Simulation summary

compound  space group  case  theory  remark  result  experiment
BaSrZrSnO₆  P4₂/mmc  -  HSE06@PBE  -  computed bandgap 5.40 eV  -
ordered InP₀.₂₅As₀.₇₅  Pmm2  -  DFT-PBEsol  -  ΔHf -0.20 eV atom⁻¹  -
ordered Sr₀.₅Ca₀.₅RuO₃  I-42m  under uniaxial strain of +3% in the [100] direction  SevenNet-l3i5 (machine-learned potential)  -  V/N 12.3 Å3/atom  -
Ca3SiSe  Imma  -  DFT-PBEsol  without LO-TO splitting  maximum zone-center phonon frequency (no LO-TO splitting) 286 cm⁻¹  -
Ga3AlP3As  Cm  +3% biaxial strain in the (001) plane, other dimensions held  DFT-PBE  -  CBM effective mass 0.08 m₀  -
TiYAl₂O₆  P-3m1  -  DFT-PBE  -  magnetic moment 0.10 μB/atom  -
TaMoSe₂Te₂  P3m1  under biaxial strain of -1.2% in the (0001) plane  DFT (r2SCAN)  -  mean density of states in a window of roughly ±0.2 eV centred on EF 0.487 states/eV per atom  -
GaAl₂Sb₂As  P3m1  under biaxial strain of +2% in the (10-10) plane  DFT-PBE  -  V/N 28.6 Å3/atom  -
NbMo₅  Cmmm  under biaxial strain of +2% in the (001) plane  DFT (LDA)  -  mean density of states in a window of roughly ±0.2 eV centred on EF 0.546 states/eV per atom  -
Ti₄FeS₈  C2/m  10 GPa  DFT (r2SCAN)  -  V/N 15.4 Å3/atom  Ti4FeS8 (C2/m) at ambient pressure: volume 17.82 Å³/atom (diffraction)
InAlZnO₄  R3m  -  SCAN  -  hole effective mass (harmonic mean over directions) 2.249 m₀  -
BeZn₃S₄  P3m1  under biaxial strain of -1% in the (11-20) plane  DFT (r2SCAN)  -  unit-cell edge length a 3.694 Å; lattice parameter c 12.13 Å; ρ_calc 3.827 g cm⁻³; average nearest-neighbor distance 2.234 Å; smallest first-neighbour distance of beryllium 2.090 Å; longest Be bond length in the first coordination shell 2.239 Å  -
pyrophanite (MnTiO₃)  R-3  -  PBE+U  -  V/N 11.5 Å3/atom  volume 10.89 Å³/atom (diffraction)
LiMg2  P63/mmc  +2% uniaxial strain along [0001]  DFT (r2SCAN)  -  computed bandgap 0.00 eV  -
CdPtF₆  R-3  using the NiPtF₆ cell parameters  DFT-PBEsol  -  computed bandgap 2.50 eV  -
NaNbO3  R3m  -  WC  doubtful: it includes the strain energy of another functional's geometry  ΔHf -2.53 eV atom⁻¹  NaNbO3 (orthorhombic, Pbcm): formation enthalpy -1287 kJ/mol, or -2.668 eV/atom (298 K)
ScBa₂NbO₆  P4/mmm  under biaxial strain of +4.5% in the (001) plane  DFT-PBE  -  V/N 15.2 Å3/atom  -
cubic BaTiO₃  Pm-3m  +3.6% shear, axes [001] and [110]  DFT-PBE  -  CBM effective mass 0.60 m₀  BaTiO3 (P4mm): electron mass 6.5 m_e (n-type)
BiSi₂NbO₈  I-4m2  under uniaxial strain of +1.5% in the [001] direction  DFT-PBE  -  average transverse strain -0.476 %  -
RuNiAl₂  P4/mmm  -  DFT-PBE  -  N(EF) 0.343 states/eV per atom; average band velocity magnitude at EF 5.421 10⁵ m/s  -
CsMnP  P4/nmm  (110)-layered antiferromagnetic order  DFT-PBEsol  -  computed bandgap 0.00 eV  -
kyawthuite (BiSbO₄)  -  -  DFT-PBEsol  -  static relative permittivity 21.8  static permittivity 20.1 (powder, dielectric measurement at 1 MHz)
Cd₂OTe  P3m1  -  DFT (r2SCAN)  doubtful: it includes the strain energy of another functional's geometry  ΔHf -0.59 eV atom⁻¹  -
Cu₃Ni  I4/mmm  under uniaxial strain of -2% in the [100] direction  DFT-PBEsol  -  V/N 11.0 Å3/atom  -
GeSi5N8  R-3m  -1% biaxial strain in the (0001) plane  GFN1-xTB (tight binding)  -  computed bandgap 2.28 eV  -
KSnPBr₂  P-6m2  -  DFT-PBE  -  ΔHf -0.70 eV atom⁻¹  -
Li₄OI₂  -  two-dimensional (2D) nanosheet, biaxial strain ε∥ = +1.5%  hybrid DFT (HSE06)  -  CBM depth below vacuum 1.31 eV  -
CoCu  P-6m2  -  MACE-MPA-0 (machine-learned potential)  -  incompressibility 162 GPa  -
EuSn₃  P4/mmm  -  DFT (r2SCAN)  -  ΔHf -0.49 eV atom⁻¹  EuSn3 (AuCu3 type, Pm-3m): formation enthalpy -50.48 kcal/mol
LiCNi₃  Pm-3m  -  DFT-PBE  -  mean density of states in a window of roughly ±0.2 eV centred on EF 0.849 states/eV per atom; spin polarisation in the vicinity of the Fermi level 23.67 %; maximum site-projected spin moment 0.193 μ_B; Voigt–Reuss–Hill shear modulus 52.44 GPa; VRH Young's modulus 142.2 GPa; elastic constant C11 314.8 GPa  -
ordered InP₀.₅Sb₀.₅  P-4m2  -  DFT (LDA)  -  ΔHf -0.12 eV atom⁻¹  -
body-centered tetragonal Sn  I4/mmm  -  DFT-PBEsol  -  elastic constant C13 52.49 GPa; elastic constant C33 76.76 GPa; elastic constant C44 14.14 GPa; Hill-averaged Poisson ratio 0.391; longitudinal wave velocity of the polycrystalline aggregate 3.126 km/s; transverse sound velocity vt of the polycrystalline aggregate 1.320 km/s  Sn (I41/amd): longitudinal speed of sound 3320 m/s (298 K, rolled), transverse speed of sound 1670 m/s (298 K, rolled); Sn (beta (white tin), I41/amd): Poisson's ratio 0.33